Calculated properties

SrCaTe2 (space group P4/mmm), (110) surface, 16.2 Å film; DFT (LDA) (remark: doubtful: it includes the strain energy of another functional's geometry); surface energy: 0.39 J/m²
ScInNb2S4Se4 (space group Cm), sheet, 1 layer; PBE+D3(BJ); cleavage energy: 0.44 J/m²
Ga2AlSb3 (gallium aluminum antimonide) (space group Imm2), (100) surface, film thickness 8.8 Å; DFT-PBE; mean distance to the nearest neighbour: 2.681 Å; distance between the film's outermost nuclei: 7.226 Å; shortest distance between two atoms: 2.668 Å
Zn6S5Se (space group Cm), sulfur-site phosphorus (site 1 of 5), 1/10 substitution; DFT (LDA) (remark: doubtful: it includes the strain energy of another functional's geometry); substitution energy: 2.47 eV
hcp titanium, (0001) surface, film thickness 13.9 Å; MACE-MPA-0 (machine-learned potential); surface energy: 1.87 J/m² [experiment: Ti (P63/mmc): mean surface energy 1.7 J/m²]
Sc2GaIn3N6 (space group C2/m); DFT-PBEsol; volume: 11.6 Å³ per atom
lautite (CuAsS), (001) surface, film thickness 10.9 Å; DFT (LDA); density of states within about 0.2 eV of the Fermi level: 0.425 states/eV per atom
K2La2Si3CO12 (space group Pm); DFT-PBEsol; energy of formation: -2.51 eV per atom
InGaSe2 (space group P63mc), sheet, 2 layers; HSE06@PBE; calculated smallest direct gap: 1.753 eV
RbCuTe (rubidium copper telluride) (space group P4/nmm), (100) surface, film thickness 9.4 Å; DFT-PBE; surface energy: 0.13 J/m²
zirconium titanate (ZrTiO4) (space group P2/c), (001) surface, film thickness 5.2 Å; DFT-PBE; electron affinity: 3.24 eV
R-phase bismuth ferrite, bismuth-site germanium, 1/6 substitution; DFT-PBE (remark: doubtful); net spin moment of the cell: 0.443 μB; largest spin moment on one atom: 3.711 μB
AuGa2, (111) film, about 7 Å thick, with In for the outermost Ga; DFT-r2SCAN; calculated band gap: 0.00 eV
Ni2AuIn2 (space group P3m1), (11-20) surface, 4.3 Å film; DFT-PBEsol; work function: 4.49 eV
Li2AuGe (lithium gold germanide) (space group F-43m), neutral vacancy on the lithium sublattice (next to 4 Ge and 4 Li), 32-atom supercell, referenced to the pure elements; DFT-PBE; defect formation energy: 0.92 eV
CaBe2CS (space group P3m1); DFT-PBE (remark: without LO-TO splitting); top optical phonon: 840 cm⁻¹
intermetallic Ni3Sn2Bi2 (space group C2/m), (110) surface, film thickness 11.6 Å; DFT-PBEsol; surface energy: 0.96 J/m²
intermetallic Li6PtPb2 (space group P-62m), lead-site antimony, 1/6 substitution; DFT-PBE (remark: doubtful: it includes the strain energy of another functional's geometry); substitution energy: -0.83 eV
GaAlP2 (gallium aluminum phosphide) (space group P-4m2), aluminum-site cadmium, 1/8 substitution; DFT-PBEsol (remark: doubtful: it includes the strain energy of another functional's geometry); substitution energy: 1.93 eV
AlB2N3 (space group I-4m2), (100) surface, 8.1 Å film; LAK; electron affinity: 3.80 eV
AlIn5P2As3Sb (space group Cm); PET-MAD-S 1.6 (machine-learned potential); bulk modulus: 58 GPa
potassium sulfide (K2S) (space group Fm-3m); DFT-PBE; lattice constant a: 7.461 Å [experiment: a = 7.39 Å (fluorite, X-ray diffraction)]
cubic CoSe2 (space group Pa-3), Te substituting for Se, 12.5% Te; WC; density of states within about 0.4 eV of the Fermi level: 0.692 states/eV per atom; spin polarisation near the Fermi level: 2.98 %; net spin moment of the cell: 1.642 μB; largest spin moment on one atom: 0.572 μB
ilmenite-type lithium metaarsenate, arsenic-site tin, dopant: Sn, 25%; DFT-PBE; calculated widest gap near the Fermi level: 2.602 eV; calculated gap between filled and empty levels: 0.000 eV
intermetallic LiSc2Ga2 (space group P4/mbm); MS2; calculated band gap: 0.00 eV
Ge5SiC2 (space group P3m1); DFT (LDA); density of states within about 0.4 eV of the Fermi level: 0.123 states/eV per atom
cobalt blue (CoAl2O4), neutral vacancy on the aluminum sublattice, 28-atom simulation cell; DFT-HSE06 (remark: doubtful); calculated widest gap near the Fermi level: 1.109 eV; net spin moment of the cell: 0.001 μB; largest spin moment on one atom: 3.067 μB [experiment: CoAl2O4 (Fd-3m): band gap 3.9 eV (powder, nanostructure, diffuse reflectance)]
intermetallic ZrTi2 (space group P6/mmm), (10-10) surface, film thickness 16.1 Å; DFT-PBE (remark: doubtful: it includes the strain energy of another functional's geometry); surface energy: 2.04 J/m²
xenotime YPO4 (space group I41/amd), F substituting for O, 1 in 24; DFT-PBEsol; substitution energy: 2.19 eV
VWN2 (vanadium tungsten nitride) (space group P-6m2); DFT-PBE; lowest optical phonon at the zone centre (negative if imaginary): 202.3 cm⁻¹
Heusler VMn2Al (space group Fm-3m), (110) surface, 4.1 Å film; DFT-r2SCAN (remark: doubtful); work function: 4.53 eV
TiWO5 (titanium tungsten oxide) (space group Pmn21), (100) surface, film thickness 3.8 Å; DFT-r2SCAN; ionization potential: 7.20 eV